Calculated properties

KBa2AsO in Pnma by HSE06 hybrid DFT => theoretical lowest direct bandgap 1.38 eV, theoretical E_g (with SOC) 1.32 eV
In3AlSb2As2 in P2221 by HSE06 hybrid DFT => theoretical lowest direct bandgap 0.86 eV, theoretical E_g (with SOC) 0.69 eV
Tl2TiO3 in Pnma by HSE06 hybrid DFT => theoretical lowest direct bandgap 2.87 eV, theoretical E_g (with SOC) 2.73 eV
WMoSe3S in P-6m2 by HSE06 hybrid DFT => theoretical lowest direct bandgap 1.14 eV, theoretical E_g (with SOC) 0.82 eV, crystallographic density D_x 6.80 g/cm³, E_hull (compound itself excluded from the hull) 9 meV per atom
CdZnGe2P4 in I-4 by HSE06 hybrid DFT => theoretical lowest direct bandgap 1.91 eV, theoretical E_g (with SOC) 1.83 eV
Gd2MgSiO6 in P21/c by HSE06 hybrid DFT => theoretical lowest direct bandgap 7.07 eV
Ba3Ca4H12BrCl in P-6 by HSE06 hybrid DFT => theoretical lowest direct bandgap 4.17 eV, theoretical E_g (with SOC) 4.10 eV
CuVMo3S8 in P21/c by HSE06 hybrid DFT => theoretical lowest direct bandgap 1.17 eV
CeHf3O8 in P1 by HSE06 hybrid DFT => theoretical lowest direct bandgap 3.73 eV, theoretical E_g (with SOC) 3.54 eV
Lu3NbO7 in P1 by r2SCAN meta-GGA => theoretical lowest direct bandgap 2.92 eV; vs expt.: Lu3NbO7 (alloy, Fm-3m): band gap 3.8 eV (absorption edge in optical transmission)
Li6TlSn8Br24 in P-1 by HSEsol => theoretical lowest direct bandgap 2.30 eV, theoretical E_g (with SOC) 2.29 eV, crystallographic density D_x 4.33 g/cm³, E_hull (compound itself excluded from the hull) 55 meV per atom
Ag2BiO4 in C2/c by r2SCAN meta-GGA => theoretical lowest direct bandgap 0.26 eV
Lu3YO6 in R-3 by PBE0 => theoretical lowest direct bandgap 6.18 eV, crystallographic density D_x 8.25 g/cm³, E_hull (compound itself excluded from the hull) 45 meV per atom
HgGaO2 in P-1 by HSE06 hybrid DFT => theoretical lowest direct bandgap 1.46 eV, theoretical E_g (with SOC) 0.27 eV
Ba3Sb2O in Pbam by HSE06 hybrid DFT => theoretical lowest direct bandgap 1.04 eV
In8As6Te3 in Cm by HSE06 hybrid DFT => theoretical lowest direct bandgap 0.62 eV, theoretical E_g (with SOC) 0.48 eV
In2P2Se3S5 in P2 by HSE06+D3 => theoretical lowest direct bandgap 3.00 eV, theoretical E_g (with SOC) 2.74 eV, crystallographic density D_x 3.91 g/cm³, E_hull (compound itself excluded from the hull) 26 meV per atom
Al2Te2S in P-3m1 by r2SCAN+rVV10 => theoretical lowest direct bandgap 2.60 eV
InSiO2(AsO4) in C2 by HSE06 hybrid DFT => theoretical lowest direct bandgap 4.92 eV, theoretical E_g (with SOC) 4.78 eV
Ca3Al2Hf2SiO12 in I41/acd by HSE06 hybrid DFT => theoretical lowest direct bandgap 6.34 eV
Ga8SbBr8Cl7 in P1 by rev-vdW-DF2 => theoretical lowest direct bandgap 1.58 eV
MgBe2S3 in Cmc21 by HSE06 hybrid DFT => theoretical lowest direct bandgap 5.06 eV
Rb2Mg2SbAs in P4mm by HSE06 hybrid DFT => theoretical lowest direct bandgap 1.67 eV, theoretical E_g (with SOC) 1.43 eV
BiNb3O9 in P21/m by HSE06 hybrid DFT => theoretical lowest direct bandgap 3.42 eV, theoretical E_g (with SOC) 3.36 eV, crystallographic density D_x 6.28 g/cm³, E_hull (compound itself excluded from the hull) 24 meV per atom
AgCu2NbTe4 in P-42m by HSE06 hybrid DFT => theoretical lowest direct bandgap 2.03 eV
In4(P2O7)3 in C2 by HSE06 hybrid DFT => theoretical lowest direct bandgap 5.50 eV
SmYV2O6 in P21/m by HSE06 hybrid DFT (remark: 4f levels left out) => theoretical lowest direct bandgap 2.56 eV, theoretical E_g (with SOC) 2.51 eV
InGaAl2Te6 in P1 by HSE06 hybrid DFT => theoretical lowest direct bandgap 1.86 eV, theoretical E_g (with SOC) 1.36 eV, crystallographic density D_x 4.96 g/cm³, E_hull (compound itself excluded from the hull) 11 meV per atom
Sn7Ge3O20 in Cmmm by HSE06 hybrid DFT => theoretical lowest direct bandgap 2.60 eV, theoretical E_g (with SOC) 2.61 eV
Li2Pb3Cl8 in C2/m by HSEsol => theoretical lowest direct bandgap 4.22 eV, theoretical E_g (with SOC) 3.74 eV, crystallographic density D_x 4.19 g/cm³, E_hull (compound itself excluded from the hull) 59 meV per atom
perovskite BaSnO3 by B3LYP => theoretical lowest direct bandgap 2.81 eV, crystallographic density D_x 6.98 g/cm³, E_hull (compound itself excluded from the hull) -9 meV per atom; vs expt.: smallest direct gap 3.5 eV (single crystal, onset of direct absorption, approximate, ellipsometry), density 7.24 g/cm³
ZnIn2S4 in P21/m by HSE06 hybrid DFT => theoretical lowest direct bandgap 2.49 eV; vs expt.: ZnIn2S4 (hexagonal, P63mc): band gap 2.4 eV (powder, UV-vis diffuse reflectance)